We ran GGA-PBEsol on CoCu (space group Pm-3m) and found that its maximum local spin moment is 1.434 μB.
We ran TASK on ZnNiO2 (space group Pmmm) and found that its maximum local spin moment is 1.586 μB.
We ran vdW-DF-cx on LiFeI4 (space group P2/m, #10) ((010)-layered antiferromagnetic order) and found that its maximum local spin moment is 3.420 μB.
We ran PBEsol+SOC on HoBi2O4I (space group P4/mmm) and found that its maximum local spin moment is 3.710 μB and its maximum absolute local orbital moment is 3.161 μB.
When CuMnO2 (space group P-1, #2) is calculated with HSEsol, the maximum local spin moment is 3.751 μB. When it is measured, the ordered moment is 3.05 μB (triclinic, magnetically ordered, powder, for Mn, earlier neutron diffraction).
We ran HSE12s on RbAmO2F2 (space group R-3m, #166) ((11-20) plane strained biaxially by +1.5%) and found that its maximum local spin moment is 3.595 μB.
We ran PBEsol+SOC on CrBrI2 (space group Cmcm) (remark: not the ground state) and found that its maximum local spin moment is 2.984 μB and its maximum absolute local orbital moment is 0.060 μB.
We ran r²SCAN+rVV10 on H2MnO2 (space group C2/m, #12) ((001) plane strained biaxially by -3%) and found that its maximum local spin moment is 4.542 μB. Experiment gives unstrained H2MnO2 (trigonal, P-3m1) an ordered moment of 4.9 μB (for Mn, 4.2 K).
When SrCaIrGaO6 (space group Cm, #8) (ε = +2% along [001], all other strain components zero) is calculated with r²SCAN, the maximum local spin moment is 1.104 μB, the energy relative to the unstrained structure is 4.163 meV per atom and the σ (uniaxial, tension positive) is 5.984 GPa.
When BiVCl6 (space group R-3, #148) is calculated with r²SCAN, the maximum local spin moment is 1.861 μB.
We ran HSE on Ag2TlFeS4 (space group I-4) and found that its maximum local spin moment is 3.853 μB.
We ran HSE06+D3(BJ) on Nb2VS4Te2 (space group P3m1, #156) and found that its maximum local spin moment is 1.469 μB.
We ran HSE on LaCo2SiN (space group Cmcm, #63) (in the LaMn2SiN lattice) and found that its maximum local spin moment is 2.088 μB.
We ran SOGGA on Cs2LiCrH6 (space group P-3m1, #164) ((10-11)-layered antiferromagnetic order) and found that its maximum local spin moment is 2.860 μB and its energy difference ΔE relative to the ferromagnetically initialised solution is -0.58 meV per Cr atom.
We ran rSCAN on NaCoRhF6 (space group P312, #149) and found that its maximum local spin moment is 2.684 μB.
When NbFe4Rh (space group F-43m) (spins parallel) is calculated with HSE, the maximum local spin moment is 2.762 μB.
When Ti2SiCrC4 (space group P3m1, #156) is calculated with HSE, the maximum local spin moment is 2.091 μB.
When CsErS2 (space group R-3m) is calculated with GGA-PBEsol, the maximum local spin moment is 2.751 μB.
When Mg2TiPN4 (space group Fmm2, #42) is calculated with optB86b-vdW, the maximum local spin moment is 0.517 μB.
We ran BEEF-vdW on CrPd6Zn (space group P4/mmm, #123) (moments aligned ↑↑↓) and found that its maximum local spin moment is 2.733 μB.
We ran PBE0 on Mg2Mn2S3Te (space group Cm, #8) (moments aligned ↑↑↓) and found that its maximum local spin moment is 4.472 μB and its E − E(FM start) is -78.88 meV per Mn atom.
We ran LAK on a sheet of CrOCl (+1% uniaxial strain in its plane, at right angles to a shortest lattice vector, other dimensions held) and found that its maximum local spin moment is 2.912 μB.
We ran SCAN on VSe (space group Cmcm, #63) and found that its maximum local spin moment is 2.487 μB.
We ran HSE on MoPO5 (space group C2/c, #15) (under 8 GPa) and found that its maximum local spin moment is 0.872 μB.